Simulation summary

## 24R-SiC, biaxial ε∥ = +1.6%, (10-10) plane
GFN1-xTB (tight binding) results
computed band-gap energy: 2.01 eV
measured: unstrained SiC (24-layer polytype, R3m): band gap = 2.73 eV (the lowest indirect exciton gap, at an unstated temperature)